Rb2CoNi2S4 [Fmmm], neutral Co_Ni, 36 atoms/cell | hybrid DFT (HSE06) | calculated largest spacing between adjacent energy levels near the Fermi level: 2.215 eV | calculated energy separation between the highest filled and lowest empty states: 2.215 eV | net μ_spin per cell: 5 μB | maximum local spin moment: 1.086 μB
In5GaN6 [R3], neutral N vacancy (site 3 of 4), 24-atom cell | hybrid DFT (HSE06) | calculated largest spacing between adjacent energy levels near the Fermi level: 1.443 eV | calculated energy separation between the highest filled and lowest empty states: 0.000 eV
indium disilicate [C2/m], Ga_Si, 1 out of 8 | DFT (r2SCAN) | calculated largest spacing between adjacent energy levels near the Fermi level: 2.856 eV | calculated energy separation between the highest filled and lowest empty states: 0.496 eV
ordered CdS0.25Te0.75 [R3m], neutral Vac_Cd (site 3 of 4), 32 atoms/cell | DFT-PBEsol | calculated largest spacing between adjacent energy levels near the Fermi level: 0.768 eV | calculated energy separation between the highest filled and lowest empty states: 0.000 eV
Ge2OF4 [Cc], neutral Vac_F (site 4 of 4), 28 atoms/cell | hybrid DFT (HSE06) | calculated largest spacing between adjacent energy levels near the Fermi level: 1.619 eV | calculated energy separation between the highest filled and lowest empty states: 0.687 eV
Al6Ge5 [R-3c] | hybrid DFT (HSE06) | calculated largest spacing between adjacent energy levels near the Fermi level: 0.834 eV | calculated energy separation between the highest filled and lowest empty states: 0.834 eV
Sr2ZrSnO6 [C2/m] | hybrid DFT (HSE06) | calculated largest spacing between adjacent energy levels near the Fermi level: 5.766 eV | calculated energy separation between the highest filled and lowest empty states: 5.766 eV
Sr2RuRhO6 [R-3], neutral H_i, 30 atoms/cell | hybrid DFT (HSE06) | calculated largest spacing between adjacent energy levels near the Fermi level: 0.978 eV | calculated energy separation between the highest filled and lowest empty states: 0.978 eV | net μ_spin per cell: 8 μB | maximum local spin moment: 2.020 μB
silicon dioxide [I-42d], Li_Si, doped with 12.5% lithium | r²SCANh | calculated largest spacing between adjacent energy levels near the Fermi level: 4.601 eV | net μ_spin per cell: 3 μB | maximum local spin moment: 0.570 μB; vs measured: undoped SiO2 (amorphous, fused silica): band gap = 9.0 eV (298 K)
silver tricyanomethanide [Cm] | DFT (r2SCAN) | calculated largest spacing between adjacent energy levels near the Fermi level: 3.672 eV | calculated energy separation between the highest filled and lowest empty states: 3.672 eV
ordered CdGe0.5Si0.5P2 [I-4], Bi_Cd (site 2 of 2), 1 out of 10 | hybrid DFT (HSE06) | calculated largest spacing between adjacent energy levels near the Fermi level: 0.958 eV | calculated energy separation between the highest filled and lowest empty states: 0.000 eV
CsRbTe [P4/nmm], neutral Rb_Cs, 24 atoms/cell | RS-DDH | calculated largest spacing between adjacent energy levels near the Fermi level: 3.578 eV | calculated energy separation between the highest filled and lowest empty states: 3.578 eV
BiCrO3 [Pnma], Si substituting for Bi, 1 in 8 | DFT (r2SCAN) (remark: not the ground state) | calculated largest spacing between adjacent energy levels near the Fermi level: 0.580 eV | calculated energy separation between the highest filled and lowest empty states: 0.580 eV; vs measured: undoped BiCrO3 (monoclinic distorted perovskite, C2/c): band gap = 1.4 eV (powder, soft X-ray emission and absorption)
ordered Ga0.25Al0.75As [I-42m], Si_Al (site 1 of 2), 1 out of 15 | WC | calculated largest spacing between adjacent energy levels near the Fermi level: 1.315 eV | calculated energy separation between the highest filled and lowest empty states: 0.000 eV; vs measured: undoped Ga0.25Al0.75As (alloy, F-43m): band gap = 2.0 eV (300 K, indirect, Schottky barrier photoresponse)
NaMgIrH6 [F-43m], Au_Mg, 1 out of 4 | r²SCAN+rVV10 | calculated largest spacing between adjacent energy levels near the Fermi level: 2.954 eV | calculated energy separation between the highest filled and lowest empty states: 0.000 eV
Ga3Al4P7 [Imm2], In_Al (site 1 of 2), 1 out of 8 | r²SCAN+SOC | calculated largest spacing between adjacent energy levels near the Fermi level: 1.864 eV | calculated energy separation between the highest filled and lowest empty states: 1.864 eV
tetragonal strontium hafnate, Zr_Hf, 1 out of 8 | hybrid DFT (HSE06) | calculated largest spacing between adjacent energy levels near the Fermi level: 5.634 eV | calculated energy separation between the highest filled and lowest empty states: 5.634 eV; vs measured: undoped SrHfO3 (cubic perovskite, Pm-3m): band gap = 6.1 eV
chalcopyrite silver gallium telluride, Hg_Ga, 1 out of 8 | hybrid DFT (HSE06) | calculated largest spacing between adjacent energy levels near the Fermi level: 1.091 eV | calculated energy separation between the highest filled and lowest empty states: 0.000 eV; vs measured: undoped AgGaTe2 (I-42d): band gap = 1.15 eV
ordered In0.25Ga0.25Al0.5N [I-42m], neutral Vac_Ga, 32 atoms/cell | DFT (r2SCAN) | calculated largest spacing between adjacent energy levels near the Fermi level: 0.710 eV | calculated energy separation between the highest filled and lowest empty states: 0.276 eV
ordered Rb0.5K0.5Br0.5I0.5 [P4/mmm] | hybrid DFT (HSE06) | calculated largest spacing between adjacent energy levels near the Fermi level: 5.207 eV | calculated energy separation between the highest filled and lowest empty states: 5.207 eV
germanium(IV) sulfide [Pc] | DD-r²SCANH | calculated largest spacing between adjacent energy levels near the Fermi level: 4.277 eV | calculated energy separation between the highest filled and lowest empty states: 4.277 eV; vs measured: GeS2 (phase not stated): band gap = 3.4 eV
MgZn6S7 [R3m] | r²SCAN+rVV10 | calculated largest spacing between adjacent energy levels near the Fermi level: 2.739 eV | calculated energy separation between the highest filled and lowest empty states: 2.739 eV
SnGe2STe2 [P3m1] | DFT (r2SCAN) | calculated largest spacing between adjacent energy levels near the Fermi level: 0.639 eV | calculated energy separation between the highest filled and lowest empty states: 0.639 eV
CsTaP2O8 [C2/m] | hybrid DFT (HSE06) | calculated largest spacing between adjacent energy levels near the Fermi level: 5.055 eV | calculated energy separation between the highest filled and lowest empty states: 5.055 eV
YGa6AlN8 [P-42m], neutral Al_Ga (site 2 of 3), 32 atoms/cell | WC | calculated largest spacing between adjacent energy levels near the Fermi level: 1.812 eV | calculated energy separation between the highest filled and lowest empty states: 1.812 eV
InAl3Sb4 [P-4m2], Te substituting for Sb (next to 4 Al), 1 in 16 | hybrid DFT (HSE06) | calculated largest spacing between adjacent energy levels near the Fermi level: 1.324 eV | calculated energy separation between the highest filled and lowest empty states: 0.000 eV
Mg2Ga2S5 [P-3m1], neutral Vac_Ga, 36 atoms/cell | B1WC (remark: doubtful: the moment doesn't fit the electron count, so bands are partly filled on this k-mesh) | calculated largest spacing between adjacent energy levels near the Fermi level: 0.710 eV | calculated energy separation between the highest filled and lowest empty states: 0.000 eV | net μ_spin per cell: 1.5 μB | maximum local spin moment: 0.484 μB
WAlO4 [C2/m], Pb_W, 1 out of 8 | DFT (r2SCAN) | calculated largest spacing between adjacent energy levels near the Fermi level: 1.300 eV | calculated energy separation between the highest filled and lowest empty states: 1.300 eV
ordered ZrS1.5Se0.5 [C2/m], Te_Se, 1 out of 6 | DSH | calculated largest spacing between adjacent energy levels near the Fermi level: 1.399 eV | calculated energy separation between the highest filled and lowest empty states: 1.399 eV
Ga3Al2BAs6 [C2], Si_B, doped with 16.7% silicon | WC | calculated largest spacing between adjacent energy levels near the Fermi level: 0.913 eV | calculated energy separation between the highest filled and lowest empty states: 0.000 eV
Li2BeSiSe4 [I-4] | mBJ | calculated largest spacing between adjacent energy levels near the Fermi level: 3.582 eV | calculated energy separation between the highest filled and lowest empty states: 3.582 eV
ordered Cd0.5Zn0.5Se0.25Te0.75 [P3m1], Sb_Te (site 2 of 3), 1 out of 12 | HSEsol | calculated largest spacing between adjacent energy levels near the Fermi level: 0.426 eV | calculated energy separation between the highest filled and lowest empty states: 0.000 eV